At the vdW-DF2 level, MoWCoNi₂Si₄ in Cm shows a mean atomic volume of 15 Å3/atom.
At the r2SCAN level, PdGa₃Sn in P2₁/m shows a mean atomic volume of 19 Å3/atom.
At the PET-OMat-S (machine-learned potential) level, TaW₄Mo₄ in I4/mmm shows a mean atomic volume of 16 Å3/atom.
According to rVV10, Pt₂PdSe₆ in P3̄1m has a mean atomic volume of 22 Å3/atom.
At the r²SCAN+rVV10 level, Hf₂WTiTe₈ in C2/m shows a mean atomic volume of 28 Å3/atom.
At the r²SCAN+SOC level, B19 WIr in Pmma shows a mean atomic volume of 15 Å3/atom. Measurements on it find a volume of 14.78 Å³/atom (diffraction).
According to PBEsol, BaSr4Ca in P4/mmm has a mean atomic volume of 51 Å3/atom.
At the r²SCAN+rVV10 level, CaVCrB₆ in Imm2 shows a mean atomic volume of 9 Å3/atom.
At the MACE-MPA-0 (machine-learned potential) level, Nb₂S₃ in C2/m shows a mean atomic volume of 18 Å3/atom.
According to HSEsol, Ag7AuCuSn2 in Cm has a mean atomic volume of 17 Å3/atom.
According to PET-OMAD-S (machine-learned potential), ordered Mg₀.₅Hg₀.₅Se in Pmn2₁ has a mean atomic volume of 27 Å3/atom.
At the MACE-MPA-0 (machine-learned potential) level, Zr₃Co₂Ag in P4/mmm shows a mean atomic volume of 18 Å3/atom.
According to SevenNet-l3i5 (machine-learned potential), Ti₃MoCo₂Si₃ in Amm2 has a mean atomic volume of 14 Å3/atom.
According to PBEsol, ordered ZrIn₀.₅Al₀.₅ in P4/mmm has a mean atomic volume of 20 Å3/atom.
According to r2SCAN, FrGaSSe in P-1 has a mean atomic volume of 34 Å3/atom.
At the SevenNet-0+D3(BJ) (machine-learned potential) level, Sr₂HfPbO₆ in P2₁/c shows a mean atomic volume of 14 Å3/atom.
At the HSE06 level, Ba₂SrIn₂As₄ in C2/m shows a mean atomic volume of 30 Å3/atom.
At the r²SCAN+rVV10 level, Cr3C in Pnma shows a mean atomic volume of 9 Å3/atom.
According to HSE06, Ac2La4O8IBr in I4/mmm has a mean atomic volume of 21 Å3/atom.
At the PBEsol level, Ba₂Ag₃PdZn₄ in C222 shows a mean atomic volume of 22 Å3/atom.
At the PET-MAD-S 1.6+D3(BJ) (machine-learned potential) level, Al2SeSCl2 in Pm shows a mean atomic volume of 24 Å3/atom.
At the WC level, HgMg2ZnTe4 in Pmm2 shows a mean atomic volume of 33 Å3/atom.
At the PET-OMat-S (machine-learned potential) level, Mg2Y6C in C2/m shows a mean atomic volume of 27 Å3/atom.
According to PBEsol, IrRuNi₆Ge₂Si₆ in R3 has a mean atomic volume of 12 Å3/atom.